Calculated properties

r2SCAN predicts that Hf6CoBi2 (space group P-62m) has a ΔEf of -0.27 eV atom⁻¹.

r2SCAN+rVV10 predicts that Na2RuONCl5 (space group Pmn2_1) has a decomposition energy (negative if stable) of 26 meV/atom.

r2SCAN with independent particles and HSE06's gap, at long wavelengths gives KAg2PS4 (space group I-42m) (gap: HSE06, wavelength: 1064, thickness: 500) a n(0) (IPA) of 2.30 and a static birefringence Δn (IPA) of 0.134.

r2SCAN+rVV10 gives InTeI (space group R3m) a DOS effective mass of electrons mde of 0.49 m_e, a minimum directional electron effective mass of 0.24 m_e, a m*e along the heaviest axis of 0.25 m_e, an energy separation to the next conduction band at the CBM of 3.06 eV, a hole density-of-states effective mass of 2.58 m_e and a mh* along the lightest direction of 0.73 m_e.

PBEsol with the coupling to phonons predicts that 1T-TiTe2 (space group P-3m1) has a Sommerfeld constant γ of 4.99 mJ/(mol K²).

PBEsol gives yttrium monohydride (space group P-3m1) a density of 4.42 g/cc and a DOS(EF) of 0.27 per eV per atom.

r2SCAN gives Li2PtP (space group R3m) (wavelength: 633, thickness: 10) a chroma of 14, a solar absorptance of a flat surface of 47 %, a light transmittance τv of a layer of thickness 10 nm under daylight illumination of 59 %, an energy width of the hyperbolic regime of 0.81 eV and a reflectance difference between polarizations at 633 nm of 50 points.

PBEsol gives Li4Zn5Si3 (space group P-6m2) a ΔEf of -0.14 eV atom⁻¹.

r2SCAN gives beryllium molybdate (space group I-4) a V/N of 19.1 A^3/atom.

r2SCAN predicts that half-Heusler titanium nickel tin (space group F-43m) has a V/N of 17.2 A^3/atom. When it is measured, the volume is 17.44 Å³/atom (diffraction).

r2SCAN+rVV10 predicts that KAg5Se (space group P4/nmm) has a V/N of 20.3 A^3/atom.

r2SCAN, of the electrons alone predicts that cesium sodium lanthanum bromide (space group I4/m) has an optical anisotropy Δn of 0.010 and a refractive index n of 1.712.

r2SCAN predicts that CuPtO2 (space group C2/m) has a magnetization M of 0.00 μB per atom.

r2SCAN+rVV10 gives RbPbIBr2 (space group P4/mbm) an EB of the lowest-lying exciton with ionic screening included of 0.0321 eV, a radius of the lowest-energy exciton including ionic screening of 18.6 Å, a ħω_ph at 90% of cumulative ionic screening of 19 meV, a relative lowering of the ground-state exciton binding energy by lattice polarization of 67 % and a direct exciton binding energy relative to the highest polar optical phonon energy of 1.71.

r2SCAN+rVV10 predicts that TlC2O2 (space group C2/m) has a density of 5.41 g/cc, a decomposition energy (negative if stable) of 291 meV/atom and an atomisation energy per atom of 5.36 eV atom⁻¹.

r2SCAN predicts that LiRaCl3 (space group P4/mbm) has a magnetization M of 0.00 μB per atom.